DFT results

Formula, Space group, Case, Theory, Remark, Result, observed
Ti3Se2O4, #5, "point defect V_O^× (site 2 of 3), 27-atom cell", r²SCAN, doubtful, theoretical widest band gap in the vicinity of the Fermi level 0.956 eV, -
La2SiO5, P21/c, "In substituting for Si, 1 in 4", RPBE, -, theoretical widest band gap in the vicinity of the Fermi level 3.880 eV; theoretical HOMO-LUMO gap 0.035 eV, "La2SiO5 (P21/c): optical gap 4.94 eV (undoped, indirect Tauc plot, diffuse reflectance)"
ordered GaP0.25As0.75, #38, -, PBE, -, theoretical widest band gap in the vicinity of the Fermi level 0.446 eV; theoretical HOMO-LUMO gap 0.446 eV, "GaP0.25As0.75 (alloy, F-43m): band gap 1.72 eV (film, photoluminescence)"
K2PtF6, #147, -, r²SCAN, -, theoretical widest band gap in the vicinity of the Fermi level 3.120 eV; theoretical HOMO-LUMO gap 3.120 eV, -